First-principles data

Task: estimate the r2SCANh result for RbFeMo2O8 (P-3m1).
Answer: mean atomic volume 17.4 A^3/atom

Task: estimate the vdW-DF3-opt2 result for cubic Laves phase YAl₂.
Answer: mean atomic volume 20.0 A^3/atom

Q: What does LAK give for orthorhombic ZnSiN₂ (Pna2₁, No. 33)?
A: The formation energy per atom is -0.92 eV atom⁻¹.

Measurements on Ba2YCu4O8 (Cmmm) find a bulk modulus of 106 GPa (Birch equation fit to low-pressure data, with B'=39, neutron diffraction under pressure).
Q: What does vdW-DF3-opt2, Reuss's bound, as under hydrostatic pressure give for Ba2YCu4O8 (Cmmm)?
A: The bulk elastic modulus is 113 GPa.

Q: What does PBE0 give for FeSiO₃ (Pbca, No. 61)?
A: The elastic modulus C33 is 122 GPa, the elastic modulus C44 is 46.9 GPa and the elastic modulus C66 is 56.8 GPa.

Measurements on Tl6SeI4 (P4/mnc) find a = 9.178, c = 9.675 Å (diffraction).
Q: What does DFT (PBEsol) give for Tl6SeI4 (P4/mnc)?
A: The lattice parameter a is 9.047 Å and the cell parameter along the c axis is 9.617 Å.

Q: What does DFT (PBEsol) give for alpha-B₆O?
A: The elastic modulus C33 is 464 GPa, the elastic modulus C44 is 177 GPa and the elastic modulus C66 is 230 GPa.

As measured, CrAs (Pnma) has an ordered moment of 1.7 μB (MnP type, for Cr, double-helical magnetic order).
Task: estimate the B3LYP result for CrAs (Pnma).
Answer: spin moment at the Cr site 3.06 μB and spin moment at the As site 0.00 μB

Q: What does LAK give for PdGa (P213)?
A: The sound velocity, longitudinal is 4.36 km s⁻¹, the transverse elastic wave velocity is 2.19 km s⁻¹ and the Θ_D is 293 K.

Measurements on BP (F-43m) find a smallest direct gap of 4.25 eV (film, photo- and electroreflectance).
Task: estimate the hybrid DFT (HSE06) result for zinc-blende BP (F-43m).
Answer: calculated minimum vertical gap between the valence and conduction bands 4.35 eV

When NH6AsO4 (I-42d) is measured, the formation enthalpy is -1052 kJ/mol (298 K).
Q: What does optB88-vdW give for NH₆AsO₄ (I4̄2d, No. 122)?
A: The formation energy per atom is -0.91 eV atom⁻¹.

When KBaB5O9 (P21/c) is measured, the volume is 12.29 Å³/atom (296 K, diffraction).
Q: What does HSEsol give for KBaB₅O₉ (P2₁/c, No. 14)?
A: The mean atomic volume is 12.3 A^3/atom.

Experiment gives Bi2Te3 (R-3m) a highest zone-centre phonon of 134 cm⁻¹ (single crystal, 298 K, A1g Raman mode, bulk, Raman spectroscopy).
Q: What does DFT (LDA) give for alpha-Bi₂Te₃ (remark: without LO-TO splitting)?
A: The maximum zone-center phonon frequency (no LO-TO splitting) is 140 cm⁻¹.

Experiment gives SbO2 (Pna21) a band gap of 3.26 eV (powder, UV-vis absorption at room temperature).
Task: estimate the DFT (PBE) result for SbO2 (Pna21).
Answer: calculated E_gap 1.93 eV

In experiments on NiSO4 (Cmcm), the volume is 10.68 Å³/atom (diffraction).
Task: estimate the HSEsol result for NiSO4 (Cmcm).
Answer: mean atomic volume 10.4 A^3/atom

In experiments on Ba2BiFeS5 (Pnma), the ordered moment is 3.78 μB (orthorhombic Pnma, for Fe, neutron powder diffraction).
Task: estimate the DFT (LDA) result for Ba₂BiFeS₅ (Pnma, No. 62).
Answer: spin moment at the Fe site 2.98 μB

Experiment gives Rb3Ta2AsS11 (Cc) a volume of 25.67 Å³/atom (100 K, diffraction).
Task: estimate the HSEsol result for Rb₃Ta₂AsS₁₁ (Cc, No. 9).
Answer: mean atomic volume 26.1 A^3/atom

Experiment gives NbO2 (I41/a) a static permittivity of 28 (low-temperature phase (distorted rutile), in the basal plane, 298 K, IR reflectance oscillator fit).
Q: What does r2SCAN+rVV10 give for alpha-NbO2 (I41/a)?
A: The static k value is 31.8.

In the lab, Ag2CrO4 (Pnma) shows a formation enthalpy of -731.74 kJ/mol (298 K).
Q: What does rVV10 give for Ag₂CrO₄ (Pnma, No. 62)?
A: The formation energy per atom is -1.23 eV atom⁻¹.

Experiment gives GaN (P63mc) a zone-centre TO phonon of 533 cm⁻¹.
Q: What does revPBE give for GaN (remark: the highest polar mode's)?
A: The zone-center transverse-optic mode frequency ω_TO is 515 cm⁻¹.

In experiments on Mn3Si (Fm-3m), the formation enthalpy is -136.8 kJ/mol.
Q: What does BEEF-vdW, with its ensemble's spread give for Heusler-type Mn₃Si?
A: The formation energy per atom is -0.34 eV atom⁻¹.

When Mn3Sn (P63/mmc) is measured, the C33 is 165.3 GPa (hexagonal kagome, antiferromagnetic, single crystal, 300 K, resonant ultrasound spectroscopy), the C44 is 52 GPa (hexagonal kagome, antiferromagnetic, single crystal, 300 K, resonant ultrasound spectroscopy) and the C66 is 50.8 GPa (hexagonal kagome, antiferromagnetic, single crystal, 300 K, resonant ultrasound spectroscopy).
Task: estimate the vdW-DF3-opt2 result for Mn3Sn (P63/mmc).
Answer: elastic modulus C33 249 GPa, elastic modulus C44 33.6 GPa and elastic modulus C66 66.8 GPa

In experiments on IrS2 (Pnma), the formation enthalpy is -144.8 kJ/mol (298 K).
Task: estimate the PET-MAD (a learned potential that was trained on r2SCAN), at its own relaxed structure and not DFT's result for IrS₂ (Pnma, No. 62).
Answer: formation energy per atom -0.51 eV atom⁻¹

Experimentally, PbCuAsS3 (Pmn21) has a band gap of 1.33 eV (295 K).
Task: estimate the LAK result for seligmannite (PbCuAsS₃).
Answer: calculated minimum vertical gap between the valence and conduction bands 1.11 eV